trigonal V2Tl4O7 (space group #164); r²SCAN; high-frequency dielectric constant ε∞ (r2SCAN) 4.99
InGeSe3 (space group P-31m); r²SCAN; high-frequency dielectric constant ε∞ (r2SCAN) 8.20
monoclinic Be2Si2SbP3 (space group #5); r²SCAN; high-frequency dielectric constant ε∞ (r2SCAN) 9.93
Dy3Ag3Bi4 (space group I-43d); r²SCAN; high-frequency dielectric constant ε∞ (r2SCAN) 28.11
tetragonal BeSO4 (space group #82); r²SCAN; high-frequency dielectric constant ε∞ (r2SCAN) 2.39
hexagonal Bi3TeO9B (space group #173); r²SCAN; high-frequency dielectric constant ε∞ (r2SCAN) 4.75
AgHg2AlSe4 (space group I-42m); r²SCAN; high-frequency dielectric constant ε∞ (r2SCAN) 8.95
MgC20N2F28 (space group P-1); r²SCAN; high-frequency dielectric constant ε∞ (r2SCAN) 2.25
orthorhombic ZnAs; r²SCAN; high-frequency dielectric constant ε∞ (r2SCAN) 16.37
AuAsO4 (space group C2/c); r²SCAN; high-frequency dielectric constant ε∞ (r2SCAN) 3.97
monoclinic In2Ag2Se3S (space group #5); r²SCAN; high-frequency dielectric constant ε∞ (r2SCAN) 7.71
orthorhombic InAgSeS (space group #24); r²SCAN; high-frequency dielectric constant ε∞ (r2SCAN) 7.38
monoclinic Ta3InO9 (space group #15); r²SCAN; high-frequency dielectric constant ε∞ (r2SCAN) 2.91
NdBrF2 (space group P21/m); r²SCAN; high-frequency dielectric constant ε∞ (r2SCAN) 3.28
tetragonal GaCuSr2O3S (space group #129); r²SCAN; high-frequency dielectric constant ε∞ (r2SCAN) 4.89
monoclinic W2InNaO8 (space group #13); r²SCAN; high-frequency dielectric constant ε∞ (r2SCAN) 4.02
monoclinic GaAgGe2Se6 (space group #9); r²SCAN; high-frequency dielectric constant ε∞ (r2SCAN) 6.56
alpha-cristobalite GeO2; r²SCAN; high-frequency dielectric constant ε∞ (r2SCAN) 2.78; vs lab value: GeO2 (P42/mnm): electronic permittivity 4.1 (in the basal plane)
tetragonal ZnAg2GeTe4 (space group #82); r²SCAN; high-frequency dielectric constant ε∞ (r2SCAN) 11.76
Ag2HgSiSe4 (space group I-42m); r²SCAN; high-frequency dielectric constant ε∞ (r2SCAN) 9.16
orthorhombic AgNa3S2 (space group #72); r²SCAN; high-frequency dielectric constant ε∞ (r2SCAN) 3.80
NbSbO4 (space group Pbcn); r²SCAN; high-frequency dielectric constant ε∞ (r2SCAN) 5.36
monoclinic HfSe2S (space group #11); r²SCAN; high-frequency dielectric constant ε∞ (r2SCAN) 9.24
HfSe2 (space group P-3m1); r²SCAN; high-frequency dielectric constant ε∞ (r2SCAN) 10.64; vs lab value: electronic permittivity 8.05 (in the basal plane, infrared reflectivity)